Computed values

* Mo2ZrO8 in P213: r²SCAN+U volume per atom 18 Å³/atom [experiment: Mo2ZrO8 (C2/c): volume = 13.00 Å³/atom (diffraction)]
* Li2S in P63/mmc: DFT-r2SCAN volume per atom 14 Å³/atom [experiment: Li2S (Fm-3m): volume = 15.62 Å³/atom (diffraction)]
* BiNaCsF7 in R3m: HSEsol computed direct gap E_g^dir 4.63 eV, density ρ 4.89 g/cm³, E_hull (compound itself excluded from the hull) 79 meV per atom
* Sc3Ru2Ag3Zn4 in P4/mmm: DFT-r2SCAN density ρ 7.84 g/cm³, E_hull (compound itself excluded from the hull) 11 meV per atom, cohesive energy 3.58 eV per atom, total DOS at the Fermi energy 0.32 per eV per atom
* Ti3AuN in Pm-3m: DFT-r2SCAN formation energy from the elements -1.1 eV per atom
* Mo3MnK4O12 in P1: r²SCAN+U formation energy from the elements -2.1 eV per atom
* Re2B3 in P63/mmc: DFT-PBE total magnetic moment per atom 0.0 μB/atom
* AuCsO in Cmcm: r²SCAN+rVV10 density ρ 6.55 g/cm³, E_hull (compound itself excluded from the hull) 56 meV per atom, cohesive energy 3.35 eV per atom [experiment: AuCsO (tetragonal, KAgO type, I-4): density = 7.26 g/cm³ (directly measured density)]
* Cu5NiLi3Ge3 in P3m1: DFT-r2SCAN volume per atom 12 Å³/atom
* WTa3UC5 in R3m: DFT-r2SCAN formation energy from the elements -0.5 eV per atom
* HgRb2Cl4 in I4/mmm: DFT-r2SCAN total magnetic moment per atom 0.0 μB/atom
* BiLi3 in Pm-3n: DFT-r2SCAN volume per atom 19 Å³/atom